Calculated properties

compound & symmetry & system & observed & method & remark & result \\
\hline
ZnCs₃Br₅ & I4/mcm, #140 & (301) slab & - & r²SCAN+rVV10 & - & specific surface energy 0.24 J m⁻² \\
Al₃PdGd₂ & P2₁/m, #11 & - & - & DFT-r2SCAN & the magnetic order is undecided & total magnetic moment per atom 0.00 Bohr magnetons per atom \\
ThPdSi & P63mc & (10-13) surface & - & DFT-r2SCAN & - & specific surface energy 1.51 J m⁻² \\
TaCuO₃ & C2/m, #12 & - & - & r²SCAN, averaged at 300 K, over all directions & - & average hole effective mass 21.29 m0 \\
Sr2Ir2Ge & C2/c & - & - & DFT-r2SCAN & - & formation enthalpy -0.56 eV/atom \\
ZnSb2O6 & P42/mnm & - & density = 6.635 g/cm³ (ordoñezite) & DFT-r2SCAN & - & ρ_calc 6.60 g/cm³; cohesive energy per atom 4.23 eV/atom \\
ZrGa₁₅Zn₈O₃₂ & R3̄m, #166 & - & - & r²SCANh & - & cell volume per atom 10.5 Å³/atom \\
ZnTe & F-43m & - & band gap = 2.2 eV (approximate) & DFT-r2SCAN & - & computed band gap 1.78 eV \\
Bi3In5O12 & Ia-3d & - & - & DFT-r2SCAN & - & total magnetic moment per atom 0.00 Bohr magnetons per atom \\
ScAsS & P4/nmm & - & - & DFT-r2SCAN & - & cell volume per atom 18.2 Å³/atom \\
AlDy₂S & Cmcm, #63 & - & - & DFT-r2SCAN & - & G-modulus 42 GPa; Young modulus 106 GPa \\
CoFe₄ & I4/mmm, #139 & - & - & DFT-r2SCAN & - & formation enthalpy -0.11 eV/atom \\
WN₂ (tungsten dinitride) & P6₄22, #181 & - & - & DFT-r2SCAN & - & computed band gap 1.13 eV \\
Zr2Ni2Si3 & Cmcm & - & - & DFT-r2SCAN & - & ρ_calc 6.22 g/cm³; energy relative to competing phases 47 meV atom⁻¹; cohesive energy per atom 5.78 eV/atom; electronic DOS g(E_F) 0.36 per eV per atom \\
Pt₃Ge₂ & Cmcm, #63 & - & Pt3Ge2 (Pnma): volume = 15.83 Å³/atom (diffraction) & DFT-PBEsol & - & cell volume per atom 16.0 Å³/atom \\
GeVO(PO4) & P-1 & - & - & DFT-HSE06 & - & computed band gap 3.01 eV \\